{"compound": "diamond cubic Si", "method": "DFT-r2SCAN", "mean κ_lat (T = 300 K) [W/(m K)]": 162.3, "average κ_L at 300 K (isotopically pure) [W/(m K)]": 172.4, "experiment": "thermal conductivity = 156 W/(m K) (diamond, 293 K)"}
{"compound": "cubic GaSb", "method": "DFT-r2SCAN", "mean κ_lat (T = 300 K) [W/(m K)]": 38.05, "average κ_L at 300 K (isotopically pure) [W/(m K)]": 39.04, "experiment": "thermal conductivity = 40 W/(m K) (300 K)"}
{"compound": "alpha-Ge", "method": "PET-OMat-S (machine-learned potential)", "mean κ_lat (T = 300 K) [W/(m K)]": 48.75, "average κ_L at 300 K (isotopically pure) [W/(m K)]": 54.33, "experiment": "thermal conductivity = 0.6 W/(cm K) (diamond)"}
{"compound": "RhAsS", "space_group": "P213", "method": "PET-MAD-S 1.6 (machine-learned potential)", "mean κ_lat (T = 300 K) [W/(m K)]": 31.08, "average κ_L at 300 K (isotopically pure) [W/(m K)]": 31.16}
{"compound": "tetragonal magnesium zinc oxide (Mg₂ZnO₃)", "space_group": "#139", "method": "DFT-r2SCAN", "mean κ_lat (T = 300 K) [W/(m K)]": 20.86, "lattice thermal conductivity κ_⊥ (normal to c) at 300 K [W/(m K)]": 23.82, "average κ_L at 300 K (isotopically pure) [W/(m K)]": 21.56}
{"compound": "wolframite-type ScTaO4", "space_group": "P2/c", "method": "PET-MAD-S 1.6 (machine-learned potential)", "mean κ_lat (T = 300 K) [W/(m K)]": 8.421, "average κ_L at 300 K (isotopically pure) [W/(m K)]": 8.425}
{"compound": "MgCdSSe", "space_group": "P3m1", "system": "-0.5% biaxial strain in the (0001) plane", "method": "PET-OMAD-S (machine-learned potential)", "mean κ_lat (T = 300 K) [W/(m K)]": 7.714, "lattice thermal conductivity κ_⊥ (normal to c) at 300 K [W/(m K)]": 8.363, "lattice thermal conductivity in the c direction at 300 K [W/(m K)]": 6.416, "average κ_L at 300 K (isotopically pure) [W/(m K)]": 7.934}
{"compound": "rhombohedral magnesium mercury zinc telluride (MgHgZn₃Te₅)", "space_group": "#160", "method": "DFT-PBEsol", "remark": "doubtful: two programs disagree under PBEsol", "mean κ_lat (T = 300 K) [W/(m K)]": 2.711, "lattice thermal conductivity in the c direction at 300 K [W/(m K)]": 1.395, "average κ_L at 300 K (isotopically pure) [W/(m K)]": 2.761}
{"compound": "chalcopyrite GaCuSe₂", "space_group": "#122", "method": "PET-OMAD-S (machine-learned potential)", "mean κ_lat (T = 300 K) [W/(m K)]": 7.539, "lattice thermal conductivity κ_⊥ (normal to c) at 300 K [W/(m K)]": 7.374, "lattice thermal conductivity in the c direction at 300 K [W/(m K)]": 7.869, "average κ_L at 300 K (isotopically pure) [W/(m K)]": 7.612}
{"compound": "tetragonal potassium lithium cadmium telluride (KLiCdTe₂)", "space_group": "#119", "method": "DFT-PBEsol", "remark": "doubtful", "mean κ_lat (T = 300 K) [W/(m K)]": 0.685, "lattice thermal conductivity κ_⊥ (normal to c) at 300 K [W/(m K)]": 0.770, "average κ_L at 300 K (isotopically pure) [W/(m K)]": 0.694}
{"compound": "SrCaO2", "space_group": "P4/nmm", "system": "2 + 2 superlattice", "method": "DFT-PBEsol", "mean κ_lat (T = 300 K) [W/(m K)]": 6.646, "lattice thermal conductivity κ_⊥ (normal to c) at 300 K [W/(m K)]": 7.035, "lattice thermal conductivity in the c direction at 300 K [W/(m K)]": 5.866, "average κ_L at 300 K (isotopically pure) [W/(m K)]": 6.668}
{"compound": "hexagonal ZnTe", "space_group": "#186", "system": "+0.75% uniaxial strain along [11-20]", "method": "PET-OMat-S (machine-learned potential)", "mean κ_lat (T = 300 K) [W/(m K)]": 12.76, "lattice thermal conductivity κ_⊥ (normal to c) at 300 K [W/(m K)]": 12.50, "lattice thermal conductivity in the c direction at 300 K [W/(m K)]": 13.27, "average κ_L at 300 K (isotopically pure) [W/(m K)]": 13.14, "experiment": "unstrained ZnTe (F-43m): thermal conductivity = 18 W/(m K) (300 K), thermal conductivity = 0.18 W/(cm K) (300 K, lattice part)"}